Computed values

TASK run on MoSSe (space group P6_3mc), +0.8% uniaxial strain parallel to [1-100] finished: hole effective mass (harmonic mean over directions) = 0.697 m₀
DFT-PBEsol run on NaVO2 (space group C2/m), +2.4% biaxial strain in the (100) plane, other dimensions held finished: average distance from each atom to its closest neighbor = 2.116 angstrom, shortest Na–neighbor distance in the first coordination shell = 2.376 angstrom, longest Na–neighbour distance in the first coordination sphere = 2.385 angstrom
DFT-PBE run on YKF4 (space group R-3m) finished: D_calc = 3.427 g cm⁻³, average distance from each atom to its closest neighbor = 2.317 angstrom, a-axis length = 4.026 angstrom, c lattice constant = 21.12 angstrom, K-site bond length averaged over the 8 nearest neighbours = 2.788 angstrom [expt.: YKF4 (phase not stated): density 3.6 g/cm³]
LAK run on Si4C3Ge (space group P3m1) finished: density of electronic states g(E) within roughly 0.2 eV on either side of the Fermi level = 0.186 states/eV per atom
r²SCAN0 run on GeSi5 (space group C2/m), -4.5% axial strain along [010] at fixed cross-section finished: calculated Eg (direct) = 1.660 eV
DFT-PBE run on Li3Zn (space group Fm-3m) (remark: without LO-TO splitting) finished: top zone-centre optical mode = 366 cm-1
hybrid DFT (HSE06) run on Cd2Zn3S4Se (space group R3m), at 1.5 GPa finished: calculated Eg (direct) = 2.406 eV
DFT-PBE run on TiPbO3 (space group Pm-3m), in the PbZrO3 lattice finished: VRH Poisson's ratio = 0.233, aggregate compressional wave velocity VP = 4.561 km/s, polycrystalline transverse sound velocity = 2.692 km/s, θD from elastic constants = 362.6 K [expt.: unstrained TiPbO3 (phase not stated): Poisson's ratio 0.2 (approximate, ceramic with TiPbO3 main phase); unstrained TiPbO3 (P4mm): Debye temperature 337 K (polycrystal, calorimetric, specific heat)]
HSE03 run on CdI2-type HfS2 finished: calculated E_gap = 1.44 eV [expt.: band gap 1.9 eV]
DFT (r2SCAN) run on InSc5N6 (space group C2/m) finished: cell volume per atom = 11.6 Å^3/atom
DFT-PBEsol run on Co4NbTi (space group F-43m) finished: total magnetic moment per atom = 0.13 Bohr magnetons per atom
RPBE run on In4Pt (space group Im-3m) (remark: doubtful) finished: density of electronic states g(E) within roughly 0.2 eV on either side of the Fermi level = 0.595 states/eV per atom
CHGNet 0.3.0 (machine-learned potential) run on AuWK2F6 (space group Fm-3m) finished: minimum optical phonon frequency ω_min at the Γ point (imaginary modes negative) = -93.81 cm-1
DFT (r2SCAN) run on tetragonal Zr2Cu (remark: doubtful: it includes the strain energy of another functional's geometry) finished: heat of formation = -0.14 eV per atom [expt.: formation enthalpy -33 kJ/mol (by calorimetry)]
DFT (LDA) run on Pd5PbSn (space group R3m) finished: density of electronic states g(E) within roughly 0.2 eV on either side of the Fermi level = 0.565 states/eV per atom
HSE06@PBE run on β-tridymite SiO2, at 4 GPa finished: calculated Eg (direct) = 7.261 eV [expt.: SiO2 (P42/mnm) at ambient pressure: optical gap 8.75 eV (single crystal, 290 K, optical absorption threshold)]
WC run on In2NP (space group P3m1) finished: cell volume per atom = 20.5 Å^3/atom
SevenNet-0 (machine-learned potential) run on La2Pt2GaAs (space group Imm2) finished: bulk modulus = 94 GPa
DFT-PBEsol run on SnTi2SiO8 (space group Cmm2) finished: hole effective mass (harmonic mean over directions) = 1.723 m₀
optB88-vdW run on ordered WSe1.5Te0.5 (space group Pmm2) (remark: doubtful: it includes the strain energy of another functional's geometry) finished: heat of formation = -0.37 eV per atom
MS2 run on Cu3Pt (space group Pmmm) finished: density of electronic states g(E) within roughly 0.2 eV on either side of the Fermi level = 0.365 states/eV per atom, Fermi-surface average of vF = 6.836 10⁵ m/s
DFT-PBE run on Co2RhRu (space group Cm), biaxially strained by +1% in the (010) plane finished: total magnetic moment per atom = 0.80 Bohr magnetons per atom
PBE+D3 run on ordered Cd0.5Zn0.5Te (space group Pmn2_1), biaxially strained by +1% in the (001) plane finished: strain-induced change in total energy = 1.677 meV/atom, mean in-plane stress σ∥ (positive = tensile) = 0.852 GPa
DFT (LDA) run on CuAu-I ordered InGaAs2 (space group P-4m2) finished: cell volume per atom = 24.9 Å^3/atom